r²SCAN+rVV10 gives ReCrB2 (space group Amm2) a formation enthalpy of -0.32 eV/atom. PBEsol predicts that Ba3GeO (space group Imma) has a formation enthalpy of -1.39 eV/atom. PET-OMat-S (machine-learned potential) gives La3SbBiAs (space group C2/c) a formation enthalpy of -1.26 eV/atom. SCAN predicts that orthorhombic ordered Zn0.5Cd0.5S0.25Se0.5Te0.25 (space group Amm2, no. 38) (remark: doubtful: it includes the strain energy of another functional's geometry) has a formation enthalpy of -0.65 eV/atom. r²SCAN+D3(BJ) predicts that InGa4AsP4 (space group R3m) (remark: doubtful: it includes the strain energy of another functional's geometry) has a formation enthalpy of -0.44 eV/atom. PBEsol gives hexagonal Zr2NbB6 (space group P6/mmm, no. 191) a formation enthalpy of -0.98 eV/atom. AM05 gives Sr2AuAl (space group R3m) a formation enthalpy of -0.42 eV/atom. PET-MAD-S 1.6 (machine-learned potential) predicts that monoclinic ordered Sn2.5Ge0.5SiC (space group Cm, no. 8) has a formation enthalpy of 0.51 eV/atom. LDA gives orthorhombic CuAsS (space group Pmn21, no. 31) a formation enthalpy of -0.17 eV/atom. Experimentally, CuAsS (Pnma) has a formation enthalpy of -64.11 kJ/mol (298 K, EMF with Cu+ solid electrolyte). vdW-DF-C09 predicts that rhombohedral YNiMnZn (space group R3m, no. 160) has a formation enthalpy of -0.07 eV/atom. MACE-MPA-0+D3(BJ) (machine-learned potential) predicts that Ba2ZrPdO6 (space group Fm-3m) has a formation enthalpy of -2.53 eV/atom. MACE-MPA-0 (machine-learned potential) gives tetragonal KAuO (space group I4/mmm, no. 139) a formation enthalpy of -0.97 eV/atom. PBEsol gives triclinic Ag2GaBTeSe3 (space group P1, no. 1) a formation enthalpy of -0.17 eV/atom. r2SCAN predicts that ScZrGa (space group P4/nmm) has a formation enthalpy of -0.43 eV/atom. LDA predicts that hexagonal V4GaC2As (space group P-6m2, no. 187) (remark: doubtful: it includes the strain energy of another functional's geometry) has a formation enthalpy of -0.61 eV/atom. PBEsol predicts that orthorhombic Fe3NiCo2 (space group Cmmm, no. 65) has a formation enthalpy of 0.02 eV/atom.